{"formula": "yuanjiangite (AuSn)", "case": "(11-20)-plane biaxial strain: -4.5%", "xc": "DFT-PBE", "density of states within about 0.2 eV of the Fermi level [states/eV per atom]": 0.362}
{"formula": "C15 YAl2", "case": "at a pressure of 2 GPa", "xc": "DFT-r2SCAN", "lattice constant a [Å]": 7.792, "density [g/cm³]": 4.012, "mean distance to the nearest neighbour [Å]": 2.913, "shortest distance from Y to its first shell of neighbours [Å]": 3.230, "longest distance from Y to its first shell of neighbours [Å]": 3.374, "change in volume [%]": -2.212, "experimental value": "YAl2 (Cu2Mg type, Fd-3m) at ambient pressure: a = 7.843 Å; YAl2 (Fd-3m) at ambient pressure: density 3.933 g/cm³ (X-ray density)"}
{"formula": "DyNiGe2", "sg": "Immm", "xc": "DFT-PBE", "volume [Å³ per atom]": 18, "experimental value": "volume 18.22 Å³/atom (293 K, diffraction)"}
{"formula": "Ni6SbTe2", "sg": "I4mm", "xc": "DFT-PBE", "volume [Å³ per atom]": 16}